DFT-r2SCAN gives NaCl-type SnSe an arithmetic mean of the Voigt and Reuss shear moduli of 32.29 GPa, a Young's modulus (Voigt–Reuss–Hill average) of 80.78 GPa, an elastic modulus C11 of 137.5 GPa, an elastic modulus C12 of 12.27 GPa, an elastic modulus C44 of 20.03 GPa and a VRH Poisson's ratio of 0.251. Experimentally, SnSe (Pnma) has a Young's modulus of 26.4 GPa (ultrasonic pulse echo). Experimentally, SnSe (α, Pnma) has a shear modulus of 16 GPa and a Poisson's ratio of 0.22. PET-MAD-S 1.6 (machine-learned potential) predicts that NaCl-type NaBr has an arithmetic mean of the Voigt and Reuss shear moduli of 13.64 GPa, a Young's modulus (Voigt–Reuss–Hill average) of 34.02 GPa, a ΔE relative to the CsCl-type structure of -154.0 meV/atom, a VRH Poisson's ratio of 0.247, a polycrystalline P-wave velocity of 3.538 km/s and a transverse sound velocity vt of the polycrystalline aggregate of 2.051 km/s. As measured, it has a shear modulus of 11.6 GPa, a Young's modulus of 28 GPa (cubic, 293 K, polycrystalline average calculated from single-crystal elastic data), a Poisson's ratio of 0.26 (cubic, polycrystal, 293 K), a longitudinal speed of sound of 3.33 km/s (298 K) and a transverse speed of sound of 1.89 km/s (at 298 K). PET-MAD-S 1.6 (machine-learned potential) gives Cu2O (No. 224) an arithmetic mean of the Voigt and Reuss shear moduli of 9.36 GPa, a Young's modulus (Voigt–Reuss–Hill average) of 27.41 GPa, an elastic modulus C11 of 145.8 GPa, an elastic modulus C12 of 119.0 GPa, an elastic modulus C44 of 7.35 GPa and a VRH Poisson's ratio of 0.464. Experiment gives Cu2O (Pn-3m) a shear modulus of 10.35 GPa (cuprite), a Young's modulus of 30.12 GPa (cuprite, 293 K), a C11 of 121 GPa (cuprite, simple cubic, quoted earlier experiment), a C12 of 100.3 GPa (pulse-echo), a C44 of 13.6 GPa (cuprite, 293 K) and a Poisson's ratio of 0.455 (Cu2O type, Hill average from single-crystal elastic constants, ultrasonic pulse). DFT-PBEsol predicts that pyrite-type HInO2 has an arithmetic mean of the Voigt and Reuss shear moduli of 75.70 GPa, a Young's modulus (Voigt–Reuss–Hill average) of 197.4 GPa, an elastic modulus C11 of 275.9 GPa, an elastic modulus C12 of 113.9 GPa and an elastic modulus C44 of 72.38 GPa. DFT-PBEsol predicts that SnSi2Ge3 (Imm2) has an arithmetic mean of the Voigt and Reuss shear moduli of 47.17 GPa, a Young's modulus (Voigt–Reuss–Hill average) of 115.6 GPa, a VRH Poisson's ratio of 0.225, a theoretical Vickers hardness (Hv, empirical model) of 7.122 GPa and a polycrystalline P-wave velocity of 5.350 km/s. DFT-PBE predicts that cuprite-type Ag2O (No. 224) has an arithmetic mean of the Voigt and Reuss shear moduli of 1.58 GPa, a Young's modulus (Voigt–Reuss–Hill average) of 4.69 GPa, an elastic modulus C11 of 71.15 GPa, an elastic modulus C12 of 67.88 GPa, an elastic modulus C44 of 1.54 GPa and a VRH Poisson's ratio of 0.489. PET-OMat-S (machine-learned potential) predicts that PtAl2 (No. 139) has an arithmetic mean of the Voigt and Reuss shear moduli of 48.09 GPa, a Young's modulus (Voigt–Reuss–Hill average) of 129.9 GPa, an elastic modulus C11 of 166.4 GPa, an elastic modulus C12 of 143.3 GPa, an elastic modulus C13 of 93.02 GPa and an elastic modulus C33 of 330.7 GPa. PET-OMAD-S (machine-learned potential) predicts that ZrS2 (P21/c) has an arithmetic mean of the Voigt and Reuss shear moduli of 35.83 GPa, a Young's modulus (Voigt–Reuss–Hill average) of 89.69 GPa, a VRH Poisson's ratio of 0.252, a polycrystalline P-wave velocity of 4.986 km/s, a transverse sound velocity vt of the polycrystalline aggregate of 2.873 km/s and a ΘD (elastic) of 351.0 K. PET-OMAD-S (machine-learned potential) predicts that Li2Mg3As2Se (P4/mmm) has an arithmetic mean of the Voigt and Reuss shear moduli of 24.66 GPa, a Young's modulus (Voigt–Reuss–Hill average) of 63.88 GPa, an elastic modulus C11 of 86.19 GPa, an elastic modulus C12 of 51.94 GPa, an elastic modulus C13 of 27.67 GPa and an elastic modulus C33 of 84.89 GPa. vdW-DF predicts that ferroelectric LiTaO3 has an arithmetic mean of the Voigt and Reuss shear moduli of 74.85 GPa, a Young's modulus (Voigt–Reuss–Hill average) of 185.1 GPa, an elastic modulus C11 of 215.0 GPa, an elastic modulus C12 of 54.89 GPa, an elastic modulus C13 of 69.47 GPa and an elastic modulus C33 of 237.2 GPa. In the lab, it shows a shear modulus of 92.02 GPa (trigonal, 298 K, Hill average of measured adiabatic single-crystal elastic constants), a Young's modulus of 200 GPa (approximate value), a C11 of 233 GPa (trigonal, single crystal), a C12 of 47 GPa (single crystal, 298 K, constant field), a C13 of 80 GPa (trigonal, single crystal, 293 K, ultrasonic) and a C33 of 275 GPa (trigonal, single crystal, constant electric field). SevenNet-l3i5 (machine-learned potential) gives MgZnO2 (No. 31) an arithmetic mean of the Voigt and Reuss shear moduli of 41.97 GPa and a Young's modulus (Voigt–Reuss–Hill average) of 112.9 GPa. PET-MAD-S 1.6 (machine-learned potential) gives SiSn (No. 216) an arithmetic mean of the Voigt and Reuss shear moduli of 27.44 GPa, a Young's modulus (Voigt–Reuss–Hill average) of 71.12 GPa, a ΔE (vs. P3m1 phase) of 26.45 meV/atom, a VRH Poisson's ratio of 0.296, a theoretical Vickers hardness (Hv, empirical model) of 4.143 GPa and a polycrystalline P-wave velocity of 4.614 km/s.